1. Ba4PtO6 [R-3c]: DFT-r2SCAN volume per atom 17.5 Å³/atom [experimental value: volume = 17.26 Å³/atom (diffraction)]
2. Ca$_4$O$_{10}$Ti$_3$ [I4/mmm]: DFT-r2SCAN volume per atom 11.8 Å³/atom
3. half-Heusler YNiBi [F-43m]: DFT-r2SCAN volume per atom 22.4 Å³/atom
4. Mg$_5$STe$_4$ [I$\bar{4}$m2]: r2SCAN+rVV10 volume per atom 30.9 Å³/atom
5. KLuW2O8 [C2/c]: DFT-r2SCAN volume per atom 12.8 Å³/atom [experimental value: volume = 12.78 Å³/atom (293 K, diffraction)]
6. Sr4OCl6 [P63mc]: r2SCAN+rVV10 volume per atom 25.1 Å³/atom [experimental value: volume = 25.33 Å³/atom (293 K, diffraction)]
7. AgInGeS₄ [I-4, no. 82]: r2SCAN+rVV10 volume per atom 24.2 Å³/atom
8. O$_3$SeZn [Pnma]: DFT-r2SCAN volume per atom 11.5 Å³/atom [experimental value: O3SeZn (Pbca): volume = 13.40 Å³/atom (diffraction)]
9. CdGeTe$_4$Tl$_2$ [I$\bar{4}$2m]: r2SCAN+rVV10 volume per atom 31.6 Å³/atom [experimental value: volume = 31.08 Å³/atom (175 K, diffraction)]
10. Bi$_3$O$_5$ [C2/m]: DFT-r2SCAN volume per atom 16.2 Å³/atom
11. c-Na$_3$PSe$_4$: DFT-r2SCAN volume per atom 24.4 Å³/atom
12. AlBaN$_7$O$_2$Si$_5$ [P1]: DFT-r2SCAN volume per atom 12.2 Å³/atom
13. Cl$_2$Mn$_3$O$_8$Sr$_4$ [I4/mmm]: r2SCAN+U volume per atom 14.2 Å³/atom [experimental value: volume = 14.16 Å³/atom (diffraction)]
14. Bi$_2$Li$_8$O$_{10}$Pd [C2/m]: DFT-r2SCAN volume per atom 10.3 Å³/atom [experimental value: volume = 10.37 Å³/atom (diffraction)]
15. O$_9$Rb$_2$Si$_3$Th [P6$_3$/m]: DFT-r2SCAN volume per atom 16.4 Å³/atom [experimental value: volume = 16.34 Å³/atom (293 K, diffraction)]
16. Cl$_4$K$_2$Mg [I4/mmm]: r2SCAN+rVV10 volume per atom 26.5 Å³/atom
17. MnCrAsO6 [P42nm]: r2SCAN+U volume per atom 9.4 Å³/atom
18. GeHf$_3$O$_8$ [P$\bar{4}$3m]: DFT-r2SCAN volume per atom 10.7 Å³/atom
19. CaF2-type N$_2$U: DFT-r2SCAN volume per atom 12.2 Å³/atom [experimental value: volume = 12.40 Å³/atom (diffraction)]
20. melilite-type Be$_2$GeO$_7$Pr$_2$: DFT-r2SCAN volume per atom 11.9 Å³/atom [experimental value: volume = 11.87 Å³/atom (diffraction)]
21. CaO$_8$P$_2$V [C2/m]: r2SCAN+U volume per atom 11.9 Å³/atom
22. Magnéli phase O$_9$V$_5$: r2SCAN+U volume per atom 10.1 Å³/atom [experimental value: volume = 10.00 Å³/atom (diffraction)]
23. LiO$_3$ [Imm2]: DFT-r2SCAN volume per atom 9.7 Å³/atom [experimental value: volume = 9.78 Å³/atom (diffraction)]
24. Sr3SeS2 [P-3m1]: r2SCAN+rVV10 volume per atom 28.2 Å³/atom